Ba2O5W in Pnma, #62, +3% uniaxial deformation along [001], cell otherwise fixed by DSH → computed bandgap energy 5.51 eV; vs experiment: unstrained Ba2O5W (Pnma): band gap = 3.9 eV (powder, UV-vis diffuse reflectance)
BaCdOS in P63mc, #186 by HISS+SOC → computed bandgap energy 3.50 eV